Simulation summary

* Al7GaAs8 (space group #115): DFT-LDA computed E_gap 1.4 eV
* InCrO3 (space group Pnma): PET-OMat-S (machine-learned potential) (remark: not the ground state) cell volume per atom 11 Å³/atom
* LaTm (space group #187): DFT (PBE) computed E_gap 0.0 eV
* Sn3HfO8 (space group #111), at a pressure of 6 GPa: HSE06@PBE computed E_gap 3.6 eV
* GeSi5 (space group #8), +1.2% isotropic strain within the (001) plane: r2SCAN meta-GGA cell volume per atom 22 Å³/atom
* NiNbSi (space group #93): DFT (PBEsol) (remark: doubtful: it includes the strain energy of another functional's geometry) energy relative to the F-43m ordering 313.9 meV/atom
* rutile MnF2: HSE06 hybrid DFT computed E_gap 4.9 eV; vs lab value: band gap 9.0 eV (rutile)
* PdSe (space group #225): DFT (PBE) E_form -0.2 eV/atom
* zinc-blende SnC (space group F-43m): DFT-LDA Voigt–Reuss–Hill shear modulus 93.05 GPa, isotropic Young's modulus in the Voigt–Reuss–Hill (VRH) scheme 229.9 GPa, C11 223.9 GPa, C12 105.1 GPa, C44 125.8 GPa
* rock-salt EuS (space group Fm-3m), +1.6% uniaxial strain along [111]: DFT (PBEsol) magnetic moment 3.5 μ_B/atom; vs lab value: unstrained EuS (rock-salt, Fm-3m): saturation moment per atom 3.44 μB
* wurtzite SiGe: r2SCAN meta-GGA Voigt–Reuss–Hill shear modulus 62.77 GPa, isotropic Young's modulus in the Voigt–Reuss–Hill (VRH) scheme 151.1 GPa, E − EZB 14.37 meV/atom
* ZrHfO4 (space group Pmmn), on the lattice of ZrTiO4: DFT-LDA hole conductivity effective mass (directional harmonic mean) 0.993 m0
* MoWS2Se2 (space group #164), uniaxial ε_[1-100] = +1%, ε⊥ = 0: PBE+D3(BJ) (remark: doubtful: the gap is so narrow that the bands may be inverted) me* 0.67 m0
* Ti2ZrPb3O9 (space group #35): SevenNet-0 (machine-learned potential) E_form -2.4 eV/atom
* TiHfO4 (space group #119): r2SCAN meta-GGA computed E_gap 2.6 eV; vs lab value: TiHfO4 (orthorhombic, Pbcn): optical gap 3.42 eV (nanostructure, nanocrystalline sputtered film, allowed indirect transition, optical transmission)
* KF (space group Fm-3m), +2% uniaxial strain along [001], other dimensions held: PBE+D3(BJ) (remark: without LO-TO splitting) highest optical phonon frequency at Γ 184 1/cm; vs lab value: unstrained KF (Fm-3m): highest zone-centre phonon 185.8 cm⁻¹